DFT results

PtNi3Si4 in Pm, No. 6 (+1.5% uniaxial strain along [010]) was studied in CHGNet 0.3.0 (machine-learned potential), where its cell volume per atom equals 13.0 Å3/atom. Within DFT-PBEsol, NaCl-type LaN is found to have a calculated density of 7.028 g/cm3, a mean nearest-neighbour distance of 2.624 angstrom, a lattice constant a of 5.248 angstrom and an average N-site bond length (6 nearest neighbors) of 2.624 angstrom. When LaN (Fm-3m) is measured, the density is 6.73 g/cm³ (cubic, 298 K) and a = 5.28 Å (rock-salt). Within PET-OMAD-S (machine-learned potential), Ag3Ga3Sn2 in Pmm2, No. 25 is found to have a formation energy from the elements of 0.03 eV/atom. CaFe2P2 in I4/mmm, No. 139 (at 2.5 GPa) was studied in DFT-PBEsol, where its cell volume per atom equals 13.6 Å3/atom. When CaFe2P2 (I4/mmm) at ambient pressure is measured, the volume is 14.84 Å³/atom (diffraction). Within HSEsol, SrEu in Cmmm, No. 65 is found to have a largest local magnetic moment (spin contribution) of 7.280 Bohr magnetons. A freestanding sheet of PbGeSe2Te was studied in DFT-r2SCAN (remark: doubtful: it includes the strain energy of another functional's geometry), where its formation energy from the elements equals -0.12 eV/atom. LuPt2Si2 in I4/mmm was studied in DFT-PBEsol, where its cell volume per atom equals 16.5 Å3/atom. Experiment gives LuPt2Si2 (I4/mmm) a volume of 16.67 Å³/atom (diffraction). Within DFT-HSE06, B4PAsSb2 in P3m1, No. 156 is found to have a computed VBM–CBM gap of 0.93 eV. Ta2S5 in I4/mmm, No. 139 was studied in WC, where its D(E) averaged from about 0.2 eV below to about 0.2 eV above E_F equals 0.428 states/eV per atom. Within WC, GaB3N2Sb2 in Pmm2, No. 25 (remark: doubtful: it includes the strain energy of another functional's geometry) is found to have a formation energy from the elements of 0.39 eV/atom. SrCaZr2O6 in Fm-3m was studied in DFT-PBEsol, where its m_e* equals 0.49 m₀. CuPt-ordered GaAlAs2 in R3m (at 2 GPa) was studied in MACE-MPA-0 (machine-learned potential) (remark: without LO-TO splitting), where its highest Γ-point phonon frequency equals 343 cm-1.